Computed values

With HSE06 hybrid DFT, we obtain for ScNiSn (P6₃mc, hexagonal) a density of states within about 0.2 eV of the Fermi level of 0.730 states/eV per atom.

With N12, we obtain for Ge3S4Te2 (P-3m1) (on the lattice of Hf3S4Te2) a density of states within about 0.2 eV of the Fermi level of 0.684 states/eV per atom.

Calculations on RuO₂ (P4₂/mnm, tetragonal) with mBEEF yield a density of states within about 0.2 eV of the Fermi level of 0.483 states/eV per atom.

Calculations on Ta₃Pd₂ (I4/mmm, tetragonal) (cell parameters taken from V₃Pd₂) with BEEF-vdW yield a density of states within about 0.2 eV of the Fermi level of 0.613 states/eV per atom.

Calculations on Fe₂CuAl₃ (P4/mmm, tetragonal) (ε_[110] = -1.5%, uniaxial) with DFT (PBEsol) yield a density of states within about 0.2 eV of the Fermi level of 0.817 states/eV per atom, a spin polarisation near the Fermi level of -26.48 %, a largest spin moment on one atom of 0.226 μB, an energy relative to the unstrained cell of 2.413 meV/atom and a uniaxial stress, positive in tension of -3.857 GPa.

With rSCAN, we obtain for Ni₂AuSn (Fm-3m, cubic) a density of states within about 0.2 eV of the Fermi level of 0.503 states/eV per atom and a mean Fermi velocity of 7.026 10⁵ m/s.

Calculations on HfIrRhIn (I-4m2) with rSCAN yield a density of states within about 0.2 eV of the Fermi level of 0.240 states/eV per atom and a mean Fermi velocity of 7.873 10⁵ m/s.

Calculations on Fe3Ge (Pm-3n) with AM05 yield a density of states within about 0.2 eV of the Fermi level of 0.649 states/eV per atom, a spin polarisation near the Fermi level of -24.92 % and a largest spin moment on one atom of 2.394 μB. Experiment gives Fe3Ge (Pm-3m) an ordered moment of 2.2 μB (for Fe, by magnetisation measurements).

With DFT (PBEsol), we obtain for CdLa3O (Pm-3m) (remark: doubtful) a density of states within about 0.2 eV of the Fermi level of 0.651 states/eV per atom.

Calculations on 1T-TaSe₂ (P-3m1, trigonal) with r²SCAN-L yield a density of states within about 0.2 eV of the Fermi level of 0.542 states/eV per atom and a mean Fermi velocity of 4.954 10⁵ m/s.

Calculations on Ti3Ru (Immm) with r2SCAN meta-GGA yield a density of states within about 0.2 eV of the Fermi level of 1.006 states/eV per atom, a mean Fermi velocity of 2.735 10⁵ m/s, a Drude plasma energy (mean over directions) of 4.028 eV and a resistivity times mean free path, ρλ (mean over directions) of 9.930 10⁻¹⁶ Ω m².

With vdW-DF-cx, we obtain for TiMoCu2 (Imm2) a density of states within about 0.2 eV of the Fermi level of 1.182 states/eV per atom and a mean Fermi velocity of 1.840 10⁵ m/s.

Calculations on LaNi₂P₂ (I4/mmm, tetragonal) (at a pressure of 5 GPa) with r2SCAN meta-GGA yield a density of states within about 0.2 eV of the Fermi level of 0.353 states/eV per atom, a Drude plasma energy (mean over directions) of 4.133 eV, a Drude plasma energy (in the basal plane) of 3.936 eV, a Drude plasma energy (along c) of 4.503 eV, a resistivity times mean free path, ρλ (mean over directions) of 15.06 10⁻¹⁶ Ω m² and a resistivity times mean free path, ρλ (in the basal plane) of 16.76 10⁻¹⁶ Ω m².

With HSE06 hybrid DFT, we obtain for In₂Ga₂P₃Bi (R3m, rhombohedral) a density of states within about 0.2 eV of the Fermi level of 0.034 states/eV per atom.

Calculations on CaAg₃Ga₂ (P6/mmm, hexagonal) with r2SCAN meta-GGA yield a density of states within about 0.2 eV of the Fermi level of 0.393 states/eV per atom, a Drude plasma energy (mean over directions) of 5.617 eV, a Drude plasma energy (in the basal plane) of 4.720 eV, a Drude plasma energy (along c) of 7.079 eV, a resistivity times mean free path, ρλ (mean over directions) of 13.47 10⁻¹⁶ Ω m² and a resistivity times mean free path, ρλ (in the basal plane) of 16.05 10⁻¹⁶ Ω m².

With rev-vdW-DF2, we obtain for MoCuNi₂ (I4/mmm, tetragonal) (cell parameters taken from MoPtNi₂) a density of states within about 0.2 eV of the Fermi level of 1.305 states/eV per atom, a mean Fermi velocity of 1.737 10⁵ m/s and a largest spin moment on one atom of 0.000 μB.

Calculations on Sr₂CuAg (P4/mmm, tetragonal) with HISS yield a density of states within about 0.2 eV of the Fermi level of 0.756 states/eV per atom, a mean Fermi velocity of 5.471 10⁵ m/s, a shear modulus (Hill average) of 13.67 GPa, a Young's modulus (Hill average) of 34.61 GPa, an elastic constant C11 of 47.22 GPa and an elastic constant C12 of 12.59 GPa.

With LDA+SOC, we obtain for ZrAu₂Zn (P4/mmm, tetragonal) a density of states within about 0.2 eV of the Fermi level of 0.585 states/eV per atom.

With DFT (PBEsol), we obtain for ZrCu2 (P21/m) (on the lattice of ZrGe2) a density of states within about 0.2 eV of the Fermi level of 1.014 states/eV per atom.

With DFT-LDA, we obtain for LaCo₂SiGe (I4mm, tetragonal) a density of states within about 0.2 eV of the Fermi level of 0.862 states/eV per atom.

Calculations on Pd3Ag (Pm-3m) (-2.25% biaxial strain in the (001) plane, other dimensions held) with DFT-LDA yield a density of states within about 0.2 eV of the Fermi level of 1.011 states/eV per atom.

Calculations on In₃GaP₂Sb₂ (C2/m, monoclinic) with DFT (PBEsol) yield a density of states within about 0.2 eV of the Fermi level of 0.402 states/eV per atom, a shear modulus (Hill average) of 24.55 GPa, a Young's modulus (Hill average) of 65.58 GPa, a Poisson's ratio (Hill average) of 0.336, a longitudinal speed of sound in a polycrystal of 3.880 km/s and a transverse speed of sound in a polycrystal of 1.931 km/s.

With DFT (PBEsol), we obtain for YLuHgO₂ (I4mm, tetragonal) (cell parameters taken from YLuAgO₂) a density of states within about 0.2 eV of the Fermi level of 0.232 states/eV per atom.

With DFT (PBEsol), we obtain for ZrTa₂C (Cmmm, orthorhombic) a density of states within about 0.2 eV of the Fermi level of 0.491 states/eV per atom and a mean Fermi velocity of 3.689 10⁵ m/s.

With N12, we obtain for In2CoNiSb2 (R3m) a density of states within about 0.2 eV of the Fermi level of 0.369 states/eV per atom.

With DFT (PBEsol), we obtain for CrB-type ScSi (Cmcm, orthorhombic) (-3% uniaxial deformation along [010], cell otherwise fixed) a density of states within about 0.2 eV of the Fermi level of 0.510 states/eV per atom, a mean Fermi velocity of 4.363 10⁵ m/s, an energy relative to the unstrained cell of 13.60 meV/atom and a uniaxial stress, positive in tension of -8.589 GPa.

With HSEsol, we obtain for ZrAuAl (P6₃/mmc, hexagonal) (+3% uniaxial deformation along [11-20], cell otherwise fixed) a density of states within about 0.2 eV of the Fermi level of 0.532 states/eV per atom, an energy relative to the unstrained cell of 13.62 meV/atom and a uniaxial stress, positive in tension of 7.436 GPa.

With MS0, we obtain for MgCuZn₂Se₄ (I-42m, tetragonal) (cell parameters taken from MgAgZn₂Se₄) a density of states within about 0.2 eV of the Fermi level of 0.663 states/eV per atom.

Calculations on YCuP2 (I-4m2) with r2SCAN meta-GGA yield a density of states within about 0.2 eV of the Fermi level of 0.213 states/eV per atom, a mean Fermi velocity of 5.047 10⁵ m/s, a Drude plasma energy (mean over directions) of 3.368 eV, a Drude plasma energy (in the basal plane) of 3.469 eV, a Drude plasma energy (along c) of 3.156 eV and a resistivity times mean free path, ρλ (mean over directions) of 27.58 10⁻¹⁶ Ω m².

Calculations on CaLaPdZn (F-43m, cubic) (cell parameters taken from CaLaPdAu) with r2SCAN meta-GGA yield a density of states within about 0.2 eV of the Fermi level of 0.688 states/eV per atom, a mean Fermi velocity of 4.888 10⁵ m/s, a Drude plasma energy (mean over directions) of 4.610 eV and a resistivity times mean free path, ρλ (mean over directions) of 12.68 10⁻¹⁶ Ω m².

Calculations on W2Mo2Al3Pt (Cmm2) (on the lattice of W2Mo2Ir3Pt) with HSE06 hybrid DFT yield a density of states within about 0.2 eV of the Fermi level of 0.402 states/eV per atom.

With DFT (PBEsol), we obtain for Ba₂Au₃Ga (Pmm2, orthorhombic) a density of states within about 0.2 eV of the Fermi level of 0.548 states/eV per atom.